crystal  symmetry  case  functional  volume per atom [A^3/atom]  measured
Sn2Pb4SeSTe4  No. 5  -  AM05  31  -
TiNaKF6  No. 149  +1% (10-10) biaxial strain  DFT (r2SCAN)  17  -
RhNb3  No. 225  -  PET-OMat-S (machine-learned potential)  17  RhNb3 (Pm-3n): volume = 16.73 Å³/atom (diffraction)
In4ZnCdO8  No. 160  +1.6% (0001) biaxial strain  r²SCAN+rVV10  13  -
Al4P3Sb  Amm2  +1% uniaxial strain along [100]  PET-OMat-S (machine-learned potential)  23  -
Tl2PdCl6  No. 225  -  hybrid DFT (HSE06)  28  -
beta-TiAl2O5  -  -0.75% (100) biaxial strain  DFT (r2SCAN)  10  -
AlNiCoMn  No. 216  -  HISS  12  -